[DFT-LDA] orthorhombic Rb2TlI3 (space group Immm, no. 71), -0.75% biaxial strain in the (001) plane (remark: without LO-TO splitting): top zone-centre optical mode = 107 cm^-1
[PET-OMAD-S (machine-learned potential)] hexagonal CdS (remark: without LO-TO splitting): top zone-centre optical mode = 295 cm^-1 [observed: CdS (F-43m): highest zone-centre phonon 246 cm⁻¹ (film, 4.1 nm, 100 K, in situ resonant Raman)]